First-principles data

| formula | space group | system | experimental value | functional | volume [Å³ per atom] |
|---|---|---|---|---|---|
| potassium metal (K) | #229 | -2% [110] uniaxial strain | unstrained K (Im-3m): volume = 72.23 Å³/atom (78 K, diffraction) | PBEsol | 71.4 |
| Ca$_{4}$S$_{3}$O | #221 | - | - | PET-MAD-S 1.6 (machine-learned potential) | 21.3 |
| LaKTe$_{2}$ | #166 | - | volume = 38.36 Å³/atom (diffraction) | PET-OMAD-S (machine-learned potential) | 37.7 |
| cubic barium fluoride | #225 | - | volume = 19.86 Å³/atom (diffraction) | PBE | 19.9 |
| GaIn$_{3}$P$_{4}$ | #215 | - | - | PET-OMAD-S (machine-learned potential) | 24.0 |
| Al$_{3}$Ag | #139 | - | - | PET-OMat-S (machine-learned potential) | 17.0 |
| GaBPSb | #156 | +4.5% (0001) biaxial strain | - | r2SCAN | 20.9 |
| MgZnO2 | P-4m2 | - | - | rigid-ion Morse (force field) | 11.9 |
| hexagonal tantalum diboride | - | pressure: 4 GPa | TaB2 (P6/mmm) at ambient pressure: volume = 8.90 Å³/atom (diffraction) | PET-OMAD-S (machine-learned potential) | 8.9 |
| GaCaSiH | #156 | - | volume = 17.26 Å³/atom (diffraction) | PBEsol | 16.5 |
| InScN$_{2}$ | #160 | pressure: 10 GPa | - | PET-MAD-S 1.6 (machine-learned potential) | 14.1 |
| TaRuNiAl | P4mm | - | - | AM05 | 13.7 |
| W$_{2}$NbCN$_{2}$ | #187 | - | - | PBE | 10.6 |
| hcp cadmium metal | - | - | volume = 21.59 Å³/atom (diffraction) | r2SCAN | 22.0 |
| face-centered cubic titanium | - | - | Ti (P63/mmc): volume = 17.66 Å³/atom (diffraction) | r2SCAN | 17.3 |
| CrB-type calcium monosilicide | - | +1.6% (001) biaxial strain | unstrained CaSi (Cmcm): volume = 24.22 Å³/atom (diffraction) | PBE+D3 | 23.7 |
| δ-Ni$_{2}$Al$_{3}$ | - | pressure: 6 GPa | - | PET-MAD-S 1.6 (machine-learned potential) | 13.0 |
| IrO2 | P42/mnm | - | volume = 10.68 Å³/atom (diffraction) | r2SCAN | 10.6 |
| MgGeN2 | R3m | +0.75% biaxial strain in the (0001) plane | - | optB88-vdW | 12.7 |
| Al$_{3}$PN$_{2}$ | #156 | - | - | PBEsol | 13.2 |
| face-centered cubic platinum | - | - | volume = 15.08 Å³/atom (diffraction) | PET-OMat-S (machine-learned potential) | 15.6 |
| pyrite-type osmium disulfide | #205 | - | volume = 14.79 Å³/atom (diffraction) | PET-OMat-S (machine-learned potential) | 15.1 |
| GaInBN$_{3}$ | #44 | - | - | PET-OMat-S (machine-learned potential) | 10.7 |
| Cu$_{2}$IBr | #115 | - | - | GFN1-xTB (tight binding) | 27.1 |
| delafossite CuAlO2 | R-3m | - | volume = 10.04 Å³/atom (diffraction) | PBE+U | 10.4 |
| Ag2BC2 | I4/mmm | - | - | LDA | 11.8 |
| 3C-SiC | F-43m | +1.2% uniaxial strain along [110] | unstrained SiC (F-43m): volume = 10.35 Å³/atom (diffraction) | PBEsol | 10.5 |
| MoNb$_{2}$ | #164 | - | - | PET-MAD-S 1.6 (machine-learned potential) | 17.3 |
| CuAu-ordered GaAlN2 | P-4m2 | - | - | PBEsol | 10.9 |
| MoRu | #166 | - | - | optB86b-vdW | 14.6 |
| fluorite calcium fluoride | - | - | volume = 13.50 Å³/atom (100 K, diffraction) | PBEsol | 13.3 |
| SnTiMg$_{2}$O$_{6}$ | #146 | - | - | PBE | 11.1 |